When Sr2NpMoO6 (P21/c) is calculated with HSE06, the calculated direct gap Eg^dir is 1.49 eV.
We ran HSE06 on CrSc₂SbO₈ (Cmmm, no. 65) and found that its calculated direct gap Eg^dir is 1.71 eV and its calculated Eg^SOC is 1.57 eV.
We ran HSE06 on MgSe₂ (Pnnm, no. 58) and found that its calculated direct gap Eg^dir is 2.18 eV and its calculated Eg^SOC is 2.01 eV.
When C₃H₉Cl₄SSb (C2/c, no. 15) is calculated with HSE06, the calculated direct gap Eg^dir is 3.79 eV, the calculated Eg^SOC is 3.64 eV and the calculated direct gap Eg,dir with spin-orbit coupling included is 3.64 eV.
We ran r²SCAN+U on Sn₂MnBa₃O₉ (P-3m1, no. 164) and found that its calculated direct gap Eg^dir is 1.42 eV and its calculated Eg^SOC is 1.13 eV.
We ran HSE06 on C₈H₆Cl₂Cu₂N₄ (P2₁/c, no. 14) and found that its calculated direct gap Eg^dir is 1.78 eV and its calculated Eg^SOC is 1.68 eV.
When CdAg₃Na₃Br₈ (R-3m, no. 166) is calculated with HSE06, the calculated direct gap Eg^dir is 3.62 eV and the calculated Eg^SOC is 3.49 eV.
We ran HSE06 on Ra3Am2O7 (I4/mmm) and found that its calculated direct gap Eg^dir is 1.83 eV.
When La2S3 (Pnma) is calculated with HSE06, the calculated direct gap Eg^dir is 1.73 eV and the calculated Eg^SOC is 1.69 eV. When La2S3 (phase not stated) is measured, the band gap is 2.8 eV. When La2S3 (γ, Th3P4-defect structure, I-43d) is measured, the optical gap is 2.8 eV.
When ErKO₂ (R-3m, no. 166) is calculated with GW (G₀W₀@r²SCAN) (remark: 4f levels left out), the calculated direct gap Eg^dir is 6.45 eV, the QP weight at the VBM is 0.78 and the QP weight at the CBM is 0.85.
When SnPaRb₂Se₄ (P2/m, no. 10) is calculated with HSE06, the calculated direct gap Eg^dir is 1.82 eV.
We ran HSE06 on ZrPuBa₂O₆ (Fm-3m, no. 225) and found that its calculated direct gap Eg^dir is 3.74 eV.
We ran HSE06 on Hg₂GeS₄ (I-4, no. 82) and found that its calculated direct gap Eg^dir is 2.01 eV, its calculated Eg^SOC is 1.99 eV and its calculated direct gap Eg,dir with spin-orbit coupling included is 1.99 eV.
When CrRb₂Cl₅ (P4/mmm, no. 123) is calculated with HSE06, the calculated direct gap Eg^dir is 3.00 eV.
When Fr2PtS2 (Immm) is calculated with HSE06, the calculated direct gap Eg^dir is 2.69 eV, the calculated Eg^SOC is 2.26 eV and the calculated direct gap Eg,dir with spin-orbit coupling included is 2.65 eV.
When Cs2La2HfS6 (C2/m) is calculated with HSE06, the calculated direct gap Eg^dir is 3.26 eV, the calculated Eg^SOC is 3.16 eV and the calculated direct gap Eg,dir with spin-orbit coupling included is 3.26 eV.
When YSeO₃F (P2₁/m, no. 11) is calculated with GW (G₀W₀@r²SCAN), the calculated direct gap Eg^dir is 7.16 eV, the QP weight at the VBM is 0.80, the QP weight at the CBM is 0.84, the calculated Eg^SOC is 7.02 eV and the calculated direct gap Eg,dir with spin-orbit coupling included is 7.15 eV.
We ran HSE06 on TiCaRbBr₆ (C2/c, no. 15) and found that its calculated direct gap Eg^dir is 2.68 eV.
When In₂S₃ (indium(III) sulfide) (Pbam, no. 55) is calculated with HSE06, the calculated direct gap Eg^dir is 2.11 eV and the calculated Eg^SOC is 2.11 eV. In the lab, In2S3 (β, I41/amd) shows a smallest direct gap of 2.03 eV (300 K, optical) and a band gap of 2.0 eV (direct).
When C₁₃H₂₀O₆S (P-1, no. 2) is calculated with HSE06, the calculated direct gap Eg^dir is 6.54 eV and the calculated Eg^SOC is 6.53 eV.
We ran HSE06 on Al₃Li₄Ge₃O₁₂I sodalite and found that its calculated direct gap Eg^dir is 4.65 eV, its calculated Eg^SOC is 4.36 eV and its calculated direct gap Eg,dir with spin-orbit coupling included is 4.36 eV.
We ran HSE06 on BaFe₂P₂O₈ (P3₁21, no. 152) and found that its calculated direct gap Eg^dir is 3.61 eV. Experiment gives BaFe2P2O8 (R-3) an optical gap of 1.5 eV (optical spectroscopy).
We ran HSE06 on Y₂SiCl₂ (R-3m, no. 166) and found that its calculated direct gap Eg^dir is 0.86 eV and its calculated Eg^SOC is 0.33 eV.
When RbBaCoH6 (F-43m) is calculated with HSE06, the calculated direct gap Eg^dir is 4.30 eV and the calculated Eg^SOC is 4.19 eV.
When RhLa₆Ge₂S₁₄ (P1, no. 1) is calculated with HSE06, the calculated direct gap Eg^dir is 1.70 eV.
We ran HSE06 on CrAg₂F₅ (Immm, no. 71) and found that its calculated direct gap Eg^dir is 3.42 eV.
We ran HSE06 on C₁₂H₁₀O₄S₂ (P-1, no. 2) and found that its calculated direct gap Eg^dir is 2.82 eV and its calculated Eg^SOC is 2.78 eV.
We ran HSE06 on C₁₁H₁₄CuN₄O₇ (P-1, no. 2) and found that its calculated direct gap Eg^dir is 3.71 eV.
When Cu₄Y₈SrBa₃O₂₀ (Pm, no. 6) is calculated with HSE06, the calculated direct gap Eg^dir is 3.75 eV.
We ran HSE06 on HgSrBaSb₂ (Cmc2₁, no. 36) and found that its calculated direct gap Eg^dir is 0.60 eV, its calculated Eg^SOC is 0.41 eV and its calculated direct gap Eg,dir with spin-orbit coupling included is 0.41 eV.
We ran HSE06 on C₁₄H₈N₂O₄ (Pc, no. 7) and found that its calculated direct gap Eg^dir is 3.24 eV and its calculated Eg^SOC is 2.97 eV.
When OsSrTeO₆ (P312, no. 149) is calculated with HSE06, the calculated direct gap Eg^dir is 0.41 eV.